[r²SCAN+U+rVV10] Al2Cs2LuNaO46Si14V8 (space group P2, No. 3): maximum local moment m_max = 1.52 μ_B, μ0M = 0.00 T, lowest energy among non-FM spin configurations, referenced to FM = -31 meV per magnetic atom
[r2SCAN] BaSe5Ti2 (space group I4/mmm, No. 139) (remark: the magnetic order is undecided): maximum local moment m_max = 0.31 μ_B, μ0M = 0.03 T, abs((N_↑ − N_↓)/(N_↑ + N_↓)) at EF = 66 %, lowest energy among non-FM spin configurations, referenced to FM = 0.0 meV per magnetic atom
[r²SCAN+rVV10] AlS3Ti (space group R32, No. 155): maximum local moment m_max = 0.74 μ_B, μ0M = 0.13 T, abs((N_↑ − N_↓)/(N_↑ + N_↓)) at EF = 98 %, lowest energy among non-FM spin configurations, referenced to FM = 5 meV per magnetic atom
[r²SCAN+U] CuMn3O4 (space group Cmmm, No. 65) (remark: the magnetic order is undecided): maximum local moment m_max = 4.21 μ_B, μ0M = 0.00 T, abs((N_↑ − N_↓)/(N_↑ + N_↓)) at EF = 0.00 %, lowest energy among non-FM spin configurations, referenced to FM = -49 meV per magnetic atom
[r²SCAN+rVV10] NiSe5Y2Zn (space group Cm, No. 8) (remark: the magnetic order is undecided): maximum local moment m_max = 1.26 μ_B, μ0M = 0.00 T, abs((N_↑ − N_↓)/(N_↑ + N_↓)) at EF = 29 %, lowest energy among non-FM spin configurations, referenced to FM = -41 meV per magnetic atom
[r²SCAN+U+rVV10] KFeBr3 (space group Pnma): maximum local moment m_max = 3.61 μ_B, μ0M = 0.00 T, lowest energy among non-FM spin configurations, referenced to FM = -1 meV per magnetic atom [observed: ordered moment = 3.7 μB (for Fe, neutron diffraction)]
[r²SCAN+U] V7WO16 (space group Cm): maximum local moment m_max = 1.39 μ_B, μ0M = 0.43 T, lowest energy among non-FM spin configurations, referenced to FM = 8 meV per magnetic atom
[r²SCAN+U] MnO6Sr2W (space group P2_1/c, No. 14): maximum local moment m_max = 4.20 μ_B, μ0M = 0.00 T, lowest energy among non-FM spin configurations, referenced to FM = -9 meV per magnetic atom [observed: ordered moment = 4.54 μB (for Mn, 2.4 K, neutron powder diffraction)]
[r2SCAN] KN12NbSr5Ti4V (space group P4mm, No. 99): maximum local moment m_max = 0.44 μ_B, μ0M = 0.00 T, abs((N_↑ − N_↓)/(N_↑ + N_↓)) at EF = 0.00 %, lowest energy among non-FM spin configurations, referenced to FM = -50.7 meV per magnetic atom
[r2SCAN] GaMn6Nb4Zn (space group P-3m1, No. 164): maximum local moment m_max = 3.00 μ_B, μ0M = 0.00 T, abs((N_↑ − N_↓)/(N_↑ + N_↓)) at EF = 0.00 %, lowest energy among non-FM spin configurations, referenced to FM = -215 meV per magnetic atom
[r2SCAN] BCo2Si (space group P2_1, No. 4): maximum local moment m_max = 0.67 μ_B, μ0M = 0.33 T, abs((N_↑ − N_↓)/(N_↑ + N_↓)) at EF = 46 %, lowest energy among non-FM spin configurations, referenced to FM = 25 meV per magnetic atom
[r²SCAN+U] Y4Cu2MnFeO10 (space group Pm): maximum local moment m_max = 3.86 μ_B, μ0M = 0.00 T, lowest energy among non-FM spin configurations, referenced to FM = -90 meV per magnetic atom